When Hg1 O4 S1 (Pmn2₁, orthorhombic) is calculated with r²SCAN+rVV10, the volume per atom is 12.6 Å³/atom. When it is measured, the volume is 12.59 Å³/atom (diffraction).
When In1 S2 Sc1 (P6₃/mmc, hexagonal) is calculated with r2SCAN meta-GGA, the net magnetization is 0.00 μ_B/atom.
When H|Si4|H at +0.5% strain with 17×10¹² electrons per cm² is calculated with VASP (PBE, rigid bands), the electric-field-induced change in Eg is -30 meV.
We ran r²SCAN+U on Cr1 Hg2 O5 (P1̄, triclinic) and found that its theoretical density is 7.23 g cm⁻³.
When Ba1 Br3 Cs1 (R3c, rhombohedral) is calculated with r²SCAN+rVV10, the volume per atom is 45.4 Å³/atom.
We ran GGA-PBE on the (110) L12 VCo₃ surface (no spin) and found that its surface energy per unit area is 3.07 J/m2.
We ran r²SCAN+rVV10, against HSE06's band edges on Na on Cd's site in TlCdI3 (Pnma) and found that its depth of the defect's deepest level from the nearer band edge is 0.46 eV, its donor ionization energy ΔED from the conduction band edge is 2.82 eV and its energy of the defect's acceptor level (E_VBM = 0) is 0.46 eV.
When FeB-type ZrGe is calculated with r2SCAN meta-GGA, the net magnetization is 0.00 μ_B/atom.
We ran r²SCAN+rVV10 on the (01-1) surface of TaNbO2N2 (P-1) and found that its surface energy per unit area is 2.00 J/m2.
When ZnTe, doped with 10^17.5 cm⁻³ P and 10^17.5 cm⁻³ S, grown at 500 °C with anion share 1 is calculated with our DFT code (r²SCAN) (remark: an upper limit), the log10 of the compensating charge density in cm⁻³ is 12.
When Ba1 O6 Pd1 Se2 (C2/m, monoclinic) is calculated with r²SCAN, with faces that a learned potential relaxed and DFT didn't, the 5 nm particle formation energy from slabs optimized with a machine learning potential rather than DFT is -1.312 eV per atom.
We ran r2SCAN meta-GGA on Nd2Ti2O7 (Fd-3m) and found that its enthalpy of formation is -3.55 eV per atom.
When Al1 Br1 O1 (Pca2₁, orthorhombic) is calculated with r²SCAN+rVV10, the net magnetization is 0.00 μ_B/atom.
We ran r²SCAN+rVV10 on the (100) zinc-blende ZnPo surface and found that its surface energy per unit area is 0.43 J/m2.
We ran HSE (33% exact exchange) with PBEsol spin-orbit shift on GaAs doped to 10^18.2 cm⁻³ with beryllium, grown at 550 °C in 10^−1 bar of hydrogen with the anion chemical potential a fraction 0.55 of the way from the anion-poor to the anion-rich limit, and subsequently annealed at 400 °C and found that its acceptor depth is 0.0205 eV.
When 3R-TaSe2 (R3m) is calculated with r²SCAN+rVV10 (remark: the magnetic order is undecided), the absolute DOS spin polarization at EF is 40 %.
When B2 ZrPd is calculated with r2SCAN meta-GGA, the enthalpy of formation is -0.58 eV per atom. Experimentally, ZrPd (Cm) has a formation enthalpy of -122.6 kJ/mol (high-temperature mixing calorimetry at 1400 K).
We ran r2SCAN meta-GGA on Ga5 Pd1 (I4/mcm, tetragonal) and found that its volume per atom is 17.1 Å³/atom. Experiment gives it a volume of 17.33 Å³/atom (diffraction).
When C15 SrIr₂ is calculated with r2SCAN meta-GGA, the theoretical density is 13.75 g cm⁻³, the energy of cohesion is 5.66 eV per atom and the Fermi-level density of states is 0.62 per eV per atom.
We ran r2SCAN meta-GGA on the (110) Ga1 Ni1 Si1 surface (F4̄3m, cubic) (no spin) and found that its surface energy per unit area is 1.50 J/m2.
We ran r2SCAN meta-GGA on Al8 As9 Zn1 (Imm2, orthorhombic) and found that its volume per atom is 22.8 Å³/atom.
We ran the study of a defect (r²SCAN+rVV10, against HSE06's band edges) on a carbon-on-nitrogen substitution (CN) in N2 Sr2 Zn1 (I4/mmm, tetragonal) and found that its defect formation energy at mid-gap under the most favorable growth conditions is 2.66 eV, its acceptor PL peak energy is 0.72 eV and its defect capture barrier Eb (classical) is 0.37 eV.
We ran r2SCAN meta-GGA on the (210) B2 LaAg surface and found that its surface energy per unit area is 1.01 J/m2.
When Ac2Sn2O7 (Fd-3m) is calculated with r2SCAN meta-GGA, the theoretical density is 8.18 g cm⁻³, the energy relative to competing phases is -105 meV per atom and the energy of cohesion is 5.80 eV per atom.